DFT results

We ran DFT (PBEsol) on K5AgSe3 in P-62m, no. 189 and found that its formation enthalpy is -0.83 eV/atom.
We ran PET-OMAD-S (machine-learned potential) on ordered Ga0.875Al0.125P in P3m1, no. 156 and found that its mean atomic volume is 20.2 A^3/atom.
In the lab, SrTiO3 (Pm-3m) shows a volume of 11.85 Å³/atom (diffraction). We ran PET-OMAD-S (machine-learned potential) on SrTiO3 in P63/mmc and found that its mean atomic volume is 12.2 A^3/atom.
When PtCu in P-6m2, no. 187 is calculated with DFT (PBE), the formation enthalpy is -0.15 eV/atom.